Q: What does PET-OMAD-S (machine-learned potential) give for tetragonal BaBiCa2N (P4/mmm)?
A: The Debye temperature Θ_D from the average sound velocity is 285.6 K.

Q: What does PBE+D3(BJ) give for Bi substituting for Se (site 2 of 3) in In4Se3S (P3m1) (8.33% Bi) (remark: doubtful: the moment doesn't fit the electron count, so bands are partly filled on this k-mesh)?
A: The total spin moment m_s of the cell is 0.556 μB and the highest spin magnetic moment among all atomic sites is 0.120 μB.

Task: estimate the SCAN result for rhombohedral B2LuO6Ti (R-3).
Answer: highest spin magnetic moment among all atomic sites 0.913 μB

Task: estimate the PW91 result for tetragonal Mo5Ti (P4/mmm).
Answer: V/N 15.8 A^3/atom

Q: What does PBEsol give for monoclinic ordered Sn0.5Ge0.5S1.5Se0.5 (C2/m)?
A: The V/N is 22.0 A^3/atom.

Q: What does PBEsol give for the (010) surface of GeCSi6 (Cm) (9.1 Å film)?
A: The density of states N(E) averaged over approximately E_F ± 0.2 eV is 0.278 states/eV per atom.

Task: estimate the r2SCAN result for MnFe2Ni (P4mm).
Answer: V/N 12.1 A^3/atom

Q: What does PBEsol give for a (010)-oriented surface of monoclinic GeN4Si2 (P21/m) (7.5 Å slab) (remark: doubtful: it includes the strain energy of another functional's geometry)?
A: The surface energy is 2.63 J m-2.

Q: What does r2SCAN give for GaAl2N3 (P2)?
A: The unit cell dimension a is 4.414 Å, the cell parameter along the b axis is 4.412 Å and the lattice parameter c is 6.979 Å.

Q: What does PBE give for a neutral missing Mo atom (site 2 of 2) in trigonal MoN2Ta (P3m1) (cell size N_atoms = 32)?
A: The density of states N(E) averaged over approximately E_F ± 0.4 eV is 0.347 states/eV per atom.

Q: What does PBE give for TaNbW2O8 (Cmm2)?
A: The V/N is 11.6 A^3/atom.

Q: What does HSE06 give for the (001) surface of CaMoO4 (I41/a) (5.5 Å film)?
A: The theoretical bandgap energy is 5.22 eV.
In experiments on bulk CaMoO4 (I41/a), the band gap is 3.87 eV (powder, optical band gap).

Task: estimate the revTPSS result for trigonal Ca9Ge2O3Sn (P-3m1) (remark: doubtful: it includes the strain energy of another functional's geometry).
Answer: mixing enthalpy with respect to Pm-3m Ca3SnO and Pm-3m Ca3GeO 2.872 meV per atom

Task: estimate the revPBE+D3(BJ) result for orthorhombic Ag4Li4O3S (Imm2) (remark: doubtful: it includes the strain energy of another functional's geometry).
Answer: formation enthalpy -0.89 eV per atom

Task: estimate the r2SCAN result for cubic ordered Ca3Si0.5Ge0.5N (Fm-3m).
Answer: formation enthalpy -0.81 eV per atom

Q: What does LDA give for orthorhombic In2N5Sc2Y (Imm2) (remark: doubtful: it includes the strain energy of another functional's geometry)?
A: The formation enthalpy is -1.30 eV per atom.

Q: What does PBEsol give for Hf2TiNiSi8 (Pm)?
A: The density of states N(E) averaged over approximately E_F ± 0.4 eV is 0.280 states/eV per atom.

Q: What does MACE-MPA-0 (machine-learned potential) give for Mn substituting for Cr in NbCrN (P4/nmm) (1 in 8)?
A: The substitution energy E_sub is 0.24 eV.

Task: estimate the r2SCAN+rVV10 result for a neutral missing N atom (next to 5 Hf and 1 Zr) in tetragonal ordered Hf0.8Zr0.2N (I4/m) (30-atom simulation cell, with respect to the elemental phases) (remark: doubtful: it includes the strain energy of another functional's geometry).
Answer: E_form 3.83 eV

Task: estimate the LDA result for trigonal ordered SbCl1.5I1.5 (P31m).
Answer: electron effective mass m* 0.38 m_e

Q: What does HSE06@PBE give for a (11-20)-oriented surface of hexagonal ordered MgS0.25Se0.75 (P-6m2) (6.7 Å slab)?
A: The theoretical bandgap energy is 3.20 eV.

Q: What does BLYP give for a neutral missing Cd atom in trigonal CdMgTe3Zn (P3m1) (24-atom simulation cell, with respect to the elemental phases) (remark: doubtful: it includes the strain energy of another functional's geometry)?
A: The E_form is 2.18 eV.

Task: estimate the PBE result for N on the O site in cubic strontium titanium trioxide (Pm-3m) (1-in-24 replacement).
Answer: total spin moment m_s of the cell 1 μB and highest spin magnetic moment among all atomic sites 0.691 μB

Q: What does r2SCAN give for Re36SeN11 (R32)?
A: The density of states N(E) averaged over approximately E_F ± 0.4 eV is 0.413 states/eV per atom.

Q: What does PBEsol give for triclinic GeSi10Sn (P1)?
A: The V/N is 21.3 A^3/atom.

Q: What does PBEsol give for Pb on the Sb site (site 1 of 3) in a sheet of BiSb3Te6 (1-in-6 replacement)?
A: The unit cell dimension a is 4.263 Å, the cell parameter along the b axis is 7.383 Å, the z_max − z_min of the atomic positions is 7.485 Å, the mean distance between the dopant and its 6 nearest neighbours is 3.161 Å and the ΔA_atom/A_atom is 0.065 %.

Q: What does r2SCAN+D3(BJ) give for a neutral Li interstitial in orthorhombic Mo2NbS8W (Pmm2) (24-atom simulation cell, with respect to the elemental phases) (remark: doubtful: the cells may differ in a second way, such as a distortion that only some of them made, so their differences needn't come from the stated change)?
A: The E_form is -2.37 eV.

Q: What does LDA give for O substituting for As in wurtzite InAs (P63mc) (under -2% of biaxial strain in the (0001) plane, 1 in 18)?
A: The theoretical E_LUMO − E_HOMO is 0.000 eV.

Task: estimate the PBEsol result for a (101)-oriented surface of tetragonal BaP2Zn2 (I4/mmm) (3.8 Å slab).
Answer: surface energy 0.71 J m-2

Task: estimate the PBEsol result for the (10-10) surface of AgRhO2 (P63/mmc) (7.9 Å film).
Answer: valence band maximum below the vacuum level 4.74 eV

Q: What does CHGNet 0.3.0 (machine-learned potential) give for a (110)-oriented surface of L10 CoPt (9.4 Å slab)?
A: The surface energy is 1.29 J m-2.

Task: estimate the PBEsol result for neutral antisite Zr on the Ba sublattice (site 1 of 2) in tetragonal Ba3O9Sn2Zr (P4/mmm) (cell size N_atoms = 30).
Answer: average outward displacement of the defect's nearest neighbors -0.142 Å and largest host-atom relaxation distance 1.154 Å